Calculated properties

ZnBe<sub>2</sub>Mg<sub>2</sub>Te<sub>5</sub> in R3m (pressurized to 0.5 GPa) was studied in r2SCAN meta-GGA, where its (V − V<sub>0</sub>)/V<sub>0</sub> equals -0.827 %.
Pt<sub>2</sub>Mo in Immm (biaxially strained by -1% in the (010) plane) was studied in MS-PBEl, where its cell volume per atom equals 15 Å³/atom. When unstrained Pt2Mo (Immm) is measured, the volume is 15.06 Å³/atom (diffraction).